DFT results

Crystal, Space group, System, Theory, Remark, Result, measured
Ba2LaNbO6, C2/m, -, r2SCAN meta-GGA, -, ε(0) 47.5, static permittivity 45 (Hakki-Coleman resonator)
InScGe2O7, C2, -, DFT (PBEsol), without LO-TO splitting, ω_max(Γ) 959 1/cm, -
Al5P3Sb2, R3m, -, optB86b-vdW, -, calculated bandgap energy 0.25 eV, -
Tl2SnPbSe3, Cm, on the lattice of Tl2SnPbS3, DFT-LDA, -, D(E) averaged from about 0.2 eV below to about 0.2 eV above EF 0.073 states/eV per atom, -
SrNbO2, R-3m, -, HSE06 hybrid DFT, -, average volume per atom 12.9 A^3/atom, -
L12 Au3Cu, -, -, optB86b-vdW, doubtful, D(E) averaged from about 0.2 eV below to about 0.2 eV above EF 0.331 states/eV per atom, -
Ba2LaTaO6, R-3, +2.4% (10-10) biaxial strain, HSE06 hybrid DFT, -, lowest zone-center optical phonon frequency (negative if imaginary) 54.52 1/cm, -
ZrV2GaN, Cmcm, -, r2SCAN meta-GGA, -, calculated density 6.844 g/cm³; mean distance to the closest neighbouring atom 2.203 Å; unit cell dimension a 2.962 Å; b lattice parameter 10.27 Å; lattice constant c 8.831 Å; mean Zr–neighbor distance (2 nearest neighbors) 2.244 Å, -
YPb, Cmcm, -, r2SCAN meta-GGA, -, calculated bandgap energy 0.00 eV, -
NbV2C, Cmcm, -, HSE06 hybrid DFT, without LO-TO splitting, ω_max(Γ) 581 1/cm, -
PdCuGa2, Fm-3m, -, SevenNet-0 (machine-learned potential), -, formation energy per atom -0.31 eV per atom, -
V3P, Pm-3n, -, DFT (PBEsol), -, lowest zone-center optical phonon frequency (negative if imaginary) 232.0 1/cm, -
Ru, Cmcm, -, PBEsol+DMFT, -, largest local d moment surviving at long times in the paramagnet 0.095 μB; maximum short-time (τ = 0) d-shell moment 1.585 μB; QP mass enhancement 1.183, -
LiCdPSe4, I-4, -, r2SCAN meta-GGA, -, direction-averaged hole mass mh (harmonic mean) 0.824 m_0, -
Ba2LuAsO6, Fm-3m, -, SCAN, -, CBM effective mass 0.37 m_0, -
In3Al3As2Sb4, P3m1, -, PET-MAD-S 1.6 (machine-learned potential), -, polycrystalline shear modulus in the Voigt-Reuss-Hill approximation 24.75 GPa; aggregate Young's modulus Y (VRH) 63.85 GPa; second-order elastic constant C11 86.44 GPa; second-order elastic constant C12 33.30 GPa; second-order elastic constant C13 29.43 GPa; second-order elastic constant C33 99.66 GPa, -